First-principles data

monopotassium arsenate in Fdd2, orthorhombic was studied in r²SCAN+rVV10, where its theoretical density equals 2.95 g cm⁻³, its energy relative to the most stable decomposition products equals -28 meV per atom and its cohesive energy (E_coh) equals 4.01 eV per atom. Experimentally, KH2AsO4 (I-42d) has a density of 2.87 g/cm³ (single crystal).
Within r2SCAN, Ag₂ZnGeTe₄ in I4̄, tetragonal (face: (0 0 1)) is found to have a (001) surface energy (lowest-energy termination) of 0.314 J m⁻².
Within r2SCAN, Ti₃CSe in Cmcm, orthorhombic is found to have an atomic volume of 13.8 Å³/atom.
ZnInGeAs₃ in C222₁, orthorhombic was studied in r2SCAN, where its shear modulus equals 37 GPa and its Young's modulus equals 93 GPa.
Within r2SCAN, La₃Ni₃Zn in Cmcm, orthorhombic is found to have an elongation ratio of the Wulff shape of 1.22, an equilibrium crystal shape (ECS) flatness of 1.01, a proportion of the equilibrium particle surface occupied by the dominant facet type of 23 %, a mean specific surface energy of the Wulff polyhedron of 0.919 J m⁻², an E_form (5 nm NP) of -0.151 eV per atom and a sphericity of the Wulff shape of 0.94.
The (211) surface of inverse trirutile Cr₂TeO₆ was studied in r²SCAN+U, where its surface formation energy equals 1.53 J m⁻².
RuZn₈Si₇Sb₁₆ in I4̄, tetragonal was studied in HSEsol, where its calculated band-gap energy equals 0.79 eV.
Within r2SCAN, the (112̄0) surface of Sc₂IrO₆ in P321, trigonal (remark: may be polar) is found to have a surface formation energy of 1.35 J m⁻².
Within r2SCAN, the (10-10) surface of Nb2Ni3Ga in P63/mmc is found to have a surface formation energy of 2.40 J m⁻².
Ho5Tl3 in P63/mcm was studied in r2SCAN, where its theoretical density equals 10.52 g cm⁻³, its energy relative to the most stable decomposition products equals 10 meV per atom and its N(E_F) equals 1.03 per eV per atom.
Within r²SCANh, KCu₂NbS₄ in Ama2, orthorhombic is found to have a calculated band-gap energy of 2.64 eV.
barium metaniobate in Pbam, orthorhombic was studied in HSE06, where its calculated band-gap energy equals 4.08 eV. Experiment gives BaNb2O6 (C2221) a band gap of 3.77 eV (powder, diffuse reflectance).